First-principles data

HSE06 gives PbHf2O5 (C2/m) a theoretical direct band gap of 3.80 eV.
r2SCAN+D4 gives ZrCl3 (C2/m) a mean atomic volume of 26.1 Å³ per atom.
r²SCAN gives Ir5Ni2W2Ti (Amm2, orthorhombic) a magnetic moment per atom of 0.00 μ_B/atom.
r2SCANh predicts that AlGaS3 (Cc, monoclinic) has a theoretical direct band gap of 3.43 eV, a density of 2.93 g cm⁻³ and an energy relative to the most stable decomposition products of 10 meV atom⁻¹.
r²SCAN predicts that Zn4Ca3Si2 (Imm2, orthorhombic) has a magnetic moment per atom of 0.00 μ_B/atom.
r²SCAN predicts that K4P2O7 (Cm, monoclinic) has a theoretical bandgap of 4.71 eV.
HSEsol predicts that AgCsCl3 (I4/mmm, tetragonal) has a theoretical direct band gap of 0.41 eV, a density of 4.15 g cm⁻³ and an energy relative to the most stable decomposition products of -38 meV atom⁻¹.
PBE+U predicts that CrMnO4 (Cmcm, orthorhombic) has a density of 3.48 g cm⁻³.
AFQMC on cohesion (with the RPA's size correction) predicts that AgAsTeO6 (P312) has a cohesive energy from auxiliary-field quantum Monte Carlo of 3.77 eV atom⁻¹ and a fraction of the cohesive energy due to electron correlation of 63 %.
HSE06 predicts that FeMgCsTe3 (Cmcm, orthorhombic) has a theoretical direct band gap of 1.65 eV and a density of 4.65 g cm⁻³.
PBE gives inverse perovskite PbBa3N (spin-unpolarized) a heat of formation of -0.49 eV atom⁻¹.
HSE06 predicts that rock-salt CsF (Fm-3m, cubic) has a theoretical direct band gap of 7.54 eV.
HSE06 gives BiPdCs2As (Ama2, orthorhombic) a theoretical direct band gap of 1.45 eV.
r2SCAN+rVV10 gives HfRaBr6 (R-3, rhombohedral) a heat of formation of -1.88 eV atom⁻¹.
r²SCAN gives CoThGe (P4/nmm, tetragonal) a shear modulus μ of 53.9 GPa and a modulus of elasticity of 136 GPa.
PBE gives NaCl (P63/mmc) a magnetic moment per atom of 0.00 μ_B/atom.
r2SCAN+U gives Ni-diopside (NiCaSi2O6) a maximum spin polarization of the current over all directions of 0.0 %, a maximum altermagnetic spin splitting of 0.00 eV and an average AM spin splitting of 0.000 eV.
r²SCAN gives Li2NaBN2 (Pnnm, orthorhombic) a density of 2.03 g cm⁻³, an energy relative to the most stable decomposition products of -24 meV atom⁻¹ and a cohesion energy of 4.21 eV atom⁻¹.
r²SCAN gives AuAgRb2Se2 (P2/m, monoclinic) a mean atomic volume of 32.3 Å³ per atom.
r2SCAN+U gives NiCs3O4 (I-42m, tetragonal) a maximum atomic magnetic moment μ_max of 2.09 μB, a magnetisation μ0M of 0.00 T and a ferromagnetic stabilization energy relative to the lowest competing magnetic order of -2.2 meV per magnetic atom.
PBE gives LiZnP (F-43m) a mean atomic volume of 15.8 Å³ per atom. When it is measured, the volume is 16.08 Å³/atom (diffraction).
r²SCAN gives half-Heusler AlLiSi a K0 of 67 GPa.
r²SCAN gives LuCoSi2 (P63/mmc) a theoretical bandgap of 0.00 eV.
a learned potential, harmonic, on a structure that the potential relaxed and DFT didn't predicts that BeSO4 (Pc) has a minimum optical mode frequency at Γ from a machine-learning force field (MLFF, imaginary modes negative) of 132 cm⁻¹, a highest zone-centre mode wavenumber from an ML force field neglecting LO/TO splitting of 1282 cm⁻¹, a phonon ω_min over cell-doubling q (ML potential, < 0 if imaginary) of 60 cm⁻¹, a wavenumber of the largest imaginary mode from a machine-learned force field (written as negative, 0 if absent) of 0 cm⁻¹, a highest phonon frequency from a machine-learned interatomic potential of 1322 cm⁻¹ and an average vibrational frequency calculated with a machine-learned force field of 612 cm⁻¹.